Calculated properties

monoclinic PtSe4Sn [P2/m] by rev-vdW-DF2 → average volume per atom 23.9 Å³/atom
rhombohedral Fe2O6PbSn [R3], ε_[0001] = -2.4%, uniaxial by PET-OMat-S (machine-learned potential) → average volume per atom 12.4 Å³/atom
tetragonal BiNd2O2 [I4/mmm], under biaxial strain of +1% in the (001) plane by DFT (PBEsol) → magnetization M 1.23 μB per atom
Fe2CoPd [P4/mmm], +4.5% shear strain between [100] and [001] by DFT (PBEsol) → density of states N(E) averaged over approximately EF ± 0.2 eV 0.975 states/eV per atom, ⟨vF⟩ 3.496 10⁵ m/s, spin polarisation of the electronic states near the Fermi level -65.13 %, largest atomic spin magnetic moment 2.706 Bohr magnetons, strain energy Es 9.431 meV atom⁻¹, tangential stress 5.518 GPa
tetragonal BaIn3Sn3Zr [P4mm] by SevenNet-0 (machine-learned potential) (remark: doubtful: it relaxed to a cell whose proportions differ from the given one's by over 8%) → average volume per atom 27.7 Å³/atom
trigonal Ge2Ni7Si2 [P3m1] by PET-OMat-S (machine-learned potential) → heat of formation -0.34 eV/atom
hexagonal Mn3Sn2Ti3 [P-6m2] by DFT (PBEsol) (remark: doubtful: it includes the strain energy of another functional's geometry) → heat of formation -0.07 eV/atom
GaAl3O6 [R-3], +3% uniaxial strain along [0001], other dimensions held by DFT (PBE) → computed energy gap 4.29 eV [measured: GaAl3O6 (alloy, R-3c): band gap 7.88 eV (film, XPS energy-loss onset)]